We ran DFT (PBEsol) on hexagonal VFeSb (P63/mmc, No. 194) (-3% uniaxial strain along [1-100]) and found that its density of states within about 0.2 eV of the Fermi level is 1.382 states/eV per atom, its energy relative to the unstrained cell is 7.149 meV/atom and its uniaxial stress, positive in tension is -5.195 GPa.

We ran DFT (r2SCAN) on tetragonal W5Mo4 (I4/mmm, No. 139) (at 5 GPa) and found that its density of states within about 0.2 eV of the Fermi level is 0.452 states/eV per atom.

When monoclinic Ca6Al2C (C2/m, No. 12) (on the lattice of Ca6Al2O) is calculated with DFT (r2SCAN), the density of states within about 0.2 eV of the Fermi level is 1.046 states/eV per atom.

When cubic ZrSi (Fm-3m, No. 225) is calculated with DFT (PBEsol), the density of states within about 0.2 eV of the Fermi level is 0.247 states/eV per atom, the mean Fermi velocity is 4.493 10⁵ m/s, the Drude plasma energy (mean over directions) is 2.663 eV, the resistivity times mean free path, ρλ (mean over directions) is 35.26 10⁻¹⁶ Ω m² and the energy relative to the Cmcm structure is 279.8 meV/atom.

We ran PBEsol+SOC on tetragonal FeGe2 (I4/mcm, No. 140) (-0.8% uniaxial strain along [001]) and found that its density of states within about 0.2 eV of the Fermi level is 0.489 states/eV per atom, its largest spin moment on one atom is 1.329 μB and its largest orbital moment on one atom, in size is 0.022 μB. In experiments on unstrained FeGe2 (I4/mcm), the ordered moment is 1.2 μB (for Fe).

We ran PBEsol+SOC on cubic ZrV4W (F-43m, No. 216) and found that its density of states within about 0.2 eV of the Fermi level is 1.446 states/eV per atom.

When orthorhombic NiAl (Pmmn, No. 59) is calculated with DFT (PBEsol), the density of states within about 0.2 eV of the Fermi level is 0.601 states/eV per atom and the mean Fermi velocity is 4.683 10⁵ m/s.

When orthorhombic Mg5Cu3 (Cmmm, No. 65) (on the lattice of Mg5Au3) is calculated with DFT (r2SCAN), the density of states within about 0.2 eV of the Fermi level is 0.295 states/eV per atom.

We ran DFT (r2SCAN) on trigonal ordered Ga0.5Al1.5NAs (P3m1, No. 156) and found that its density of states within about 0.2 eV of the Fermi level is 0.098 states/eV per atom.

When MgZr3N (Pmmm) (-3.6% uniaxial strain along [100]) is calculated with hybrid DFT (HSE06), the density of states within about 0.2 eV of the Fermi level is 0.426 states/eV per atom, the energy relative to the unstrained cell is 17.36 meV/atom and the uniaxial stress, positive in tension is -8.182 GPa.

When trigonal EuMn2P2 (P-3m1, No. 164) is calculated with SOGGA, the density of states within about 0.2 eV of the Fermi level is 0.864 states/eV per atom, the spin polarisation near the Fermi level is 41.08 % and the largest spin moment on one atom is 6.383 μB.

When W2Cu (Fmmm) is calculated with r2SCAN-L, the density of states within about 0.2 eV of the Fermi level is 0.628 states/eV per atom and the mean Fermi velocity is 5.313 10⁵ m/s.

We ran r2SCAN+SOC on blue gold (AuIn2) (+0.5% biaxial strain in the (110) plane) and found that its density of states within about 0.2 eV of the Fermi level is 0.328 states/eV per atom, its mean Fermi velocity is 11.49 10⁵ m/s, its energy relative to the unstrained cell is 0.100 meV/atom and its mean in-plane stress, positive in tension is 0.347 GPa.

We ran SCAN+rVV10 on orthorhombic Ir2RhAl3 (Cmmm, No. 65) (+2% biaxial strain in the (001) plane, other dimensions held) and found that its density of states within about 0.2 eV of the Fermi level is 0.337 states/eV per atom, its energy relative to the unstrained cell is 18.02 meV/atom and its mean in-plane stress, positive in tension is 10.69 GPa.

We ran hybrid DFT (HSE06) on A15 Cr3Pt (Pm-3n) (at 4.5 GPa) and found that its density of states within about 0.2 eV of the Fermi level is 0.972 states/eV per atom.

When hexagonal MoRu2Ni (P-6m2, No. 187) (at 3 GPa) is calculated with DFT (r2SCAN), the density of states within about 0.2 eV of the Fermi level is 1.249 states/eV per atom, the mean Fermi velocity is 3.249 10⁵ m/s, the Drude plasma energy (mean over directions) is 6.098 eV, the Drude plasma energy (in the basal plane) is 6.396 eV, the Drude plasma energy (along c) is 5.452 eV and the resistivity times mean free path, ρλ (mean over directions) is 5.753 10⁻¹⁶ Ω m².

When hexagonal MoSiB4 (P6/mmm, No. 191) is calculated with DFT (r2SCAN), the density of states within about 0.2 eV of the Fermi level is 0.474 states/eV per atom, the Drude plasma energy (mean over directions) is 6.594 eV, the Drude plasma energy (in the basal plane) is 6.974 eV, the Drude plasma energy (along c) is 5.759 eV, the resistivity times mean free path, ρλ (mean over directions) is 7.039 10⁻¹⁶ Ω m² and the resistivity times mean free path, ρλ (in the basal plane) is 6.420 10⁻¹⁶ Ω m².

When rhombohedral ZnCrO3 (R-3, No. 148) is calculated with hybrid DFT (HSE06), the density of states within about 0.2 eV of the Fermi level is 0.114 states/eV per atom, the spin polarisation near the Fermi level is 100 % and the largest spin moment on one atom is 2.001 μB.

When CuAl7 (P-1) (on the lattice of AgAl7) is calculated with hybrid DFT (HSE06), the density of states within about 0.2 eV of the Fermi level is 0.353 states/eV per atom.

We ran optB86b-vdW on Ir and found that its density of states within about 0.2 eV of the Fermi level is 0.965 states/eV per atom, its mean Fermi velocity is 7.568 10⁵ m/s, its Drude plasma energy (mean over directions) is 10.48 eV and its resistivity times mean free path, ρλ (mean over directions) is 3.719 10⁻¹⁶ Ω m². Experimentally, Ir (Fm-3m) has a product of resistivity and mean free path of 3.8 10⁻¹⁶ Ω m² (film, 295 K, by Fuchs' model, Fuchs-Sondheimer fit of resistivity against thickness).

We ran DFT (LDA) on WMo2 (Fmmm) and found that its density of states within about 0.2 eV of the Fermi level is 0.595 states/eV per atom and its mean Fermi velocity is 7.409 10⁵ m/s.

When tetragonal LaPt2Al2 (I4/mmm, No. 139) is calculated with DFT (r2SCAN), the density of states within about 0.2 eV of the Fermi level is 0.611 states/eV per atom, the Drude plasma energy (mean over directions) is 5.805 eV, the Drude plasma energy (in the basal plane) is 6.488 eV, the resistivity times mean free path, ρλ (mean over directions) is 9.564 10⁻¹⁶ Ω m², the resistivity times mean free path, ρλ (in the basal plane) is 7.621 10⁻¹⁶ Ω m² and the resistivity times mean free path, ρλ (along c) is 19.51 10⁻¹⁶ Ω m².

When tetragonal LaZrBi (P4/nmm, No. 129) is calculated with N12, the density of states within about 0.2 eV of the Fermi level is 1.103 states/eV per atom.

When tetragonal Nb7Au (P4/mmm, No. 123) (at 8 GPa) is calculated with optB88-vdW, the density of states within about 0.2 eV of the Fermi level is 0.888 states/eV per atom.